According to PET-MAD-S 1.6 (machine-learned potential), the (110) surface of RhPdZnAl [P4mm] (10.7 Å film) has a surface formation energy of 1.67 J/m2.
When Ti3Cu (P4/mmm) is measured, a = 4.158, c = 3.594 Å (tetragonal). According to r²SCAN, Ti₃Cu [P4/mmm] has a cell length a of 2.887 angstrom, a unit-cell parameter c of 7.527 angstrom, a ρ of 5.482 g/cc, a ⟨dNN⟩ of 2.735 angstrom and a mean interatomic distance between copper and its 12 nearest neighbouring atoms of 2.757 angstrom.
According to GGA-PBEsol, a BaGaAl(112̄0) slab [P6̄m2] (17.7 Å film) has a density of electronic states g(E) within roughly 0.2 eV on either side of the Fermi level of 0.743 states/eV per atom.
At the r²SCAN level, Ni₆CuAgAl₄ [I4/mmm] shows a ΔEf of -0.40 eV atom⁻¹.
At the PET-OMat-S (machine-learned potential) level, a neutral Mn-site vacancy (v_Mn) in TiV₂Mn [Immm] (36-atom cell, from the pure elements) shows an energy of formation of 2.38 eV.
At the GGA-PBEsol level, CaRuGa₂ [R3̄m] shows a volume of 19.6 Å³ per atom.
According to HSE06, Ba₃MgGe₂ [Ibam] has a volume of 35.5 Å³ per atom.
According to r2SCAN+D3(BJ)-ATM, a HfWO₄(110) slab [I4₁md] (7.2 Å film) has an ionization potential (IP) of 4.22 eV.
At the PET-OMAD-S (machine-learned potential) level, Ge substituting for P in rock-salt InP [Fm-3m] (1 in 16) shows a substitutional energy of 0.57 eV.
According to vdW-DF3-opt1, As substituting for Se in Hg3ZnS2Se2 [Pmm2] (1 in 8) has a substitutional energy of 1.29 eV.
According to r²SCAN, InAl₅Sb₂As₄ [Pm] has a ΔEf of -0.43 eV atom⁻¹.
According to B1WC, In substituting for Al (In_Al) (site 1 of 2) in Ga₃AlP₄ [P3m1] (1 in 6) has a calculated widest band gap in the vicinity of the Fermi level of 2.281 eV and a calculated HOMO-LUMO gap of 2.281 eV.
According to MS2, a neutral Sn vacancy (next to 2 Ge and 2 Si) in Sn2Ge5Si [Pm] (32-atom cell) has a density of electronic states g(E) within roughly 0.4 eV on either side of the Fermi level of 0.235 states/eV per atom.
At the r²SCAN level, vanadium substituting for Nb (site 1 of 4) in Ta₂Nb₄As₃P₃ [Cm] (1 in 12) shows a density of electronic states g(E) within roughly 0.4 eV on either side of the Fermi level of 0.241 states/eV per atom.
At the optB88-vdW level, a neutral Ti-on-Ru antisite (next to 2 Al and 6 Ti) in Ti5Ru6Al [Immm] (24-atom cell) shows a density of electronic states g(E) within roughly 0.4 eV on either side of the Fermi level of 0.553 states/eV per atom.
At the GGA-PBEsol level, the (101) surface of Cr8Rh [I4/mmm] (5.4 Å film) shows a work function of 4.29 eV.
At the optB88-vdW level, Nb₄Pd₈TlInGa₂ [Fmmm] (remark: doubtful: it includes the strain energy of another functional's geometry) shows an enthalpy of mixing ΔH_mix from the Pmmm end members Nb₂Pd₄InGa and Nb₂Pd₄TlGa of 1.639 meV per atom.
According to HISS, an elpasolite Rb₂NaCrF₆(110) slab (8.9 Å film) has an electron affinity χ of 1.71 eV.
According to HISS, Cr₄AgZnSe₈ [F4̄3m] has a maximum atom-resolved spin moment of 3.189 Bohr magnetons.
According to r²SCAN, a neutral O vacancy in LaCu2BiO2Te2 [P4mm] (32-atom cell) has an average outward displacement of the defect's nearest neighbors of -0.028 angstrom and a displacement d_max of the most displaced host atom of 0.587 angstrom.
According to GGA-PBEsol, MoCo2Pt [I-4m2] has a lowest zone-centre optic mode frequency (negative when imaginary) of 156.4 1/cm.
According to HSE06, a neutral Se-site vacancy (V_Se) (site 3 of 3) in Sc₆BSe₅ [C2/m] (36-atom cell) has a density of electronic states g(E) within roughly 0.4 eV on either side of the Fermi level of 0.375 states/eV per atom.
According to BLYP, Sn substituting for Ga (Sn_Ga) (4-fold site) in Sr₂Pt₄Ga₃Bi [C222] (1 in 9) has a density of electronic states g(E) within roughly 0.4 eV on either side of the Fermi level of 0.422 states/eV per atom.
At the PBEsol+DMFT level, LaNi₂O₄ [C2/c] shows a largest persistent d-electron local moment in the paramagnet of 1.454 Bohr magnetons and a maximum equal-time d-shell moment of 1.658 Bohr magnetons.
According to HSE06, B substituting for N (B_N) in Sr₄In₂N [I4₁/amd] (1 in 4) (remark: doubtful: a missing or small moment may come from starting with too little spin, or none) has a substitutional energy of 4.67 eV.
Measurements on CoPt (P4/mmm) find an ordered moment of 1.7 μB (for Co, on a powder). According to HSE03, L10 CoPt [P4/mmm] (remark: doubtful: it relaxed to a cell whose proportions differ from the given one's by over 8%) has a density of electronic states g(E) within roughly 0.4 eV on either side of the Fermi level of 0.398 states/eV per atom, a spin polarization around the Fermi energy of -41.69 % and a maximum atom-resolved spin moment of 2.458 Bohr magnetons.
According to r²SCAN, Y₆Cu₂ZnAg₃ [I4mm] has a volume of 22.6 Å³ per atom.
At the HSE06 level, a Ti₄Nb₄Rh(100) slab [I4/mmm] (9.6 Å film) (remark: doubtful: it includes the strain energy of another functional's geometry) shows a surface formation energy of 1.94 J/m2.
According to GGA-PBEsol, a (10-11) film of vanadium diboride (about 8 Å thick, with Hf for the outermost V) has a ⟨dNN⟩ of 1.886 angstrom, a z_max − z_min of the atomic positions of 6.495 angstrom and a distance from a substituent to the closest unsubstituted atom of the slab of 2.247 angstrom.
At the PET-OMat-S (machine-learned potential) level, AgPtAu₂Al₄ [P2₁] (remark: doubtful: the cell and its end members may not have kept one structure) shows an enthalpy of mixing ΔH_mix from the P1̄ end members AgAuAl₂ and PtAuAl₂ of -5.544 meV per atom.
At the r2SCAN+SOC level, Zr₄AlN₃ [P6₃/mmc] shows a density of electronic states g(E) within roughly 0.4 eV on either side of the Fermi level of 0.260 states/eV per atom.
According to r²SCAN, RhNiCu₄ [P4/mmm] has a B0 of 188 GPa.